Formula; Space group; Case; experimental value; Method; Remark; Result
Zn4HgSeTe4; I-4; -; -; r2SCAN; -; calculated Eg 1.24 eV
ZrPtGe; F-43m, no. 216; -; -; LDA; -; hole conductivity effective mass (directional harmonic mean) 0.382 mₑ
Nb4VN5; Amm2, no. 38; -; -; HSE06; -; calculated Eg 0.00 eV
Mg5CdSe6; Cm, no. 8; -; -; optB88-vdW; doubtful: it includes the strain energy of another functional's geometry; enthalpy of formation -1.23 eV atom⁻¹
In2ZrBr6; P-3m1, no. 164; -; -; vdW-DF3-opt2; -; "hole conductivity effective mass (directional harmonic mean) 0.845 mₑ; C11 32.80 GPa; C12 11.62 GPa; C13 3.64 GPa; C33 23.72 GPa"
Sr2ScNbO6; C2/m; -; -; PBEsol; doubtful; hole conductivity effective mass (directional harmonic mean) 2.200 mₑ
Ti2Si3; P6_3/mmc, no. 194; -; -; OFR2; -; average volume per atom 16.4 Å^3/atom
LaCoNiP2; I-4m2; +2% biaxial strain in the (001) plane, other dimensions held; -; r2SCAN; -; "density of states within about 0.2 eV of the Fermi energy 0.437 states/eV per atom; spin polarization ratio near the Fermi energy 4.72 %; highest spin moment of any atom 1.311 μB; elastic strain energy 11.20 meV/atom; mean biaxial stress (tension positive) 5.346 GPa"
actinium oxide (Ac2O3); P-3m1, no. 164; P = 12 GPa; Ac2O3 (P-3m1) at ambient pressure: volume = 18.16 Å³/atom (diffraction); r2SCAN; -; average volume per atom 16.6 Å^3/atom
Pb4SnS3Se2; Imm2, no. 44; -2% isotropic strain within the (100) plane; -; r2SCAN; -; "elastic strain energy 7.333 meV/atom; mean biaxial stress (tension positive) -2.215 GPa"
Li2ZrGeN2O2; Pmm2, no. 25; -; -; r2SCAN+D3(BJ); -; average volume per atom 9.9 Å^3/atom
ZrAgGa2; P4/mmm, no. 123; -1.5% isotropic strain within the (001) plane; -; PET-OMAD-S (machine-learned potential); -; lowest zone-center optical phonon frequency (negative if imaginary) 81.29 cm-1
aluminum tetraoxycarbide (Al4CO4); Cmc2_1, no. 36; under biaxial strain of +1% in the (001) plane, other dimensions fixed; unstrained Al4CO4 (orthorhombic): refractive index = 2.01 (at 589 nm, greatest principal value); r2SCAN; -; "lowest zone-center optical phonon frequency (negative if imaginary) 160.8 cm-1; average high-frequency dielectric constant 3.154; n∞ (orientational average) 1.776"
Cu2HgSnS4; I-42m; -; -; r2SCAN+D3(BJ)-ATM; -; average volume per atom 21.1 Å^3/atom
B1 aluminum nitride; -; -1.5% isotropic strain within the (111) plane; AlN (F-43m): smallest direct gap = 5.93 eV (film, spectroscopic ellipsometry); LDA; -; calculated minimum direct energy gap 6.184 eV
germanium tetrafluoride (GeF4); I-43m, no. 217; P = 3 GPa; -; DD-RSH-CAM; -; calculated minimum direct energy gap 13.26 eV